Calculated properties

Q: What does vdW-DF give for VAsCl (Amm2) (-3% biaxial strain in the (100) plane)?
A: The net magnetic moment μ is 0.02 μB per atom.

Task: estimate the PBE result for Nb2VCN2 (P-3m1).
Answer: net magnetic moment μ 0.13 μB per atom

Q: What does PBE give for Bi2RuFeO6 (R3) (+1.6% uniaxial strain along [0001], other dimensions held) (remark: doubtful)?
A: The net magnetic moment μ is 0.48 μB per atom.

Q: What does r²SCAN give for Na4Li3Mn5O12 (C2/m)?
A: The net magnetic moment μ is 0.75 μB per atom.

Task: estimate the PBE+U result for Rb3MnF6 (P-1).
Answer: net magnetic moment μ 0.40 μB per atom

Task: estimate the r²SCAN result for CeCuSn (P63mc).
Answer: net magnetic moment μ 0.34 μB per atom
Experimentally, CeCuSn (P63mc) has a saturation moment per atom of 0.3333 μB (in a saturating field, 5 K, VSM magnetisation at 80 kOe).

Q: What does PBE give for Ca3Mg2Ni13 (R-3m)?
A: The net magnetic moment μ is 0.18 μB per atom.

Task: estimate the PBE result for B2 CoAl.
Answer: net magnetic moment μ 0.00 μB per atom

Q: What does PBEsol give for RuAg2 (Fm-3m)?
A: The net magnetic moment μ is 0.63 μB per atom.

Task: estimate the WC result for Fe2PtNi (Pmmm) (+0.8% biaxial strain in the (010) plane).
Answer: net magnetic moment μ 1.60 μB per atom

Q: What does r²SCAN give for RbFeW2O8 (P-3m1)?
A: The net magnetic moment μ is 0.00 μB per atom.

Q: What does RPBE give for Co (Fm-3m)?
A: The net magnetic moment μ is 1.70 μB per atom.
As measured, it has a saturation moment per atom of 1.751 μB (fcc, extrapolated from measurements above the hcp-fcc transformation).